Simulation summary

At the rVV10 level, C17H15NO4 (#1) (-2% (001) biaxial strain) shows a volume of 9.2 Å³/atom. Measurements on unstrained C17H15NO4 (P1) find a volume of 10.02 Å³/atom (293 K, diffraction). According to CHGNet 0.3.0 (machine-learned potential), CaRhO6Br (#149) (+1.2% (0001) biaxial strain) has a volume of 13.3 Å³/atom. At the r2SCAN level, Y4GaInN6 (#12) shows a hole mass (harmonic mean over directions) of 0.569 m_e. According to r2SCAN, Mg2Sc2Li (I4/mmm) (+2% biaxial strain in the (100) plane) has a volume of 22.8 Å³/atom. According to LDA, ZrSnPt3Se10 (P3m1) (remark: doubtful: it includes the strain energy of another functional's geometry) has a formation energy of -0.58 eV/atom. According to r2SCAN, V3ZnN2 (#194) (in the Ti3ZnN2 lattice) has a density of states within about 0.4 eV of the Fermi level of 0.896 states/eV per atom. According to r2SCAN, La4ZnCd2HgSi4 (#5) (pressurized to 1.5 GPa) has a volume of 24.0 Å³/atom. According to MACE-MPA-0+D3(BJ) (machine-learned potential), C22H19NOSe (#1) (pressurized to 2 GPa) has a lowest optical phonon at the zone centre (negative if imaginary) of 51.60 cm⁻¹.